First-principles data

GGA-PBEsol run on LiAg7 in Fm-3m finished: density of states within about 0.2 eV of the Fermi energy = 0.294 states/eV per atom, GH = 36.54 GPa, isotropic Young's modulus in the Voigt–Reuss–Hill (VRH) scheme = 97.96 GPa, C11 = 128.9 GPa, C12 = 89.04 GPa, C44 = 54.83 GPa
GGA-PBE run on ZrHf3N4 in Pm-3m finished: formation energy = -1.9 eV/atom
r2SCAN meta-GGA run on NaIn in Fd-3m, -1.2% isotropic strain within the (001) plane finished: lowest zone-center optical phonon frequency (negative if imaginary) = 105.6 1/cm, phonon-limited in-plane resistivity ρab at 300 K = 28.23 micro-ohm cm, phonon contribution to the c-axis resistivity at 300 K = 25.52 micro-ohm cm, electron-phonon mass enhancement parameter λ = 0.211, mean free path le of conduction electrons at 300 K = 19.51 nm
GGA-PBEsol run on hexagonal TiB2 finished: length of lattice vector a = 3.019 Å, cell parameter along the c axis = 3.186 Å, theoretical density = 4.589 g/cm3, average nearest-neighbor distance ⟨dNN⟩ = 1.949 Å; vs experimental value: a = 3.03, c = 3.229 Å (hexagonal), density = 4.5 g/cm³ (pore-free)
DFT-LDA run on MgZnO2 in R3m finished: CBM effective mass = 0.26 mₑ
GGA-PBE run on PtIn2 in Fm-3m finished: formation energy = -0.5 eV/atom
GGA-PBEsol run on B1 MgO, sheared by +3% between the [001] and [110] axes finished: bulk modulus K = 158 GPa; vs experimental value: unstrained MgO (NaCl-type cubic, Fm-3m): bulk modulus = 160 GPa (powder, 300 K, synchrotron XRD in diamond-anvil cell)
GLLB-SC run on hieratite (K2SiF6) (remark: doubtful: the pseudopotential, basis or grid may have caused an error) finished: reciprocal of the direction-averaged inverse hole effective mass = 0.851 mₑ